DFT results

Experiment gives CsHgBr3 (trigonal noncentrosymmetric, P32) a band gap of 3.0 eV (powder, UV-vis diffuse reflectance). With HSE06, we obtain for CsHgBr3 (P3121) a calculated direct gap E_g^dir of 2.39 eV, a calculated electronic band gap E_g with SOC included of 2.05 eV and a calculated E_g^dir (with SOC) of 2.31 eV.

Calculations on AmOI (#129) with HSE06 yield a calculated direct gap E_g^dir of 2.15 eV.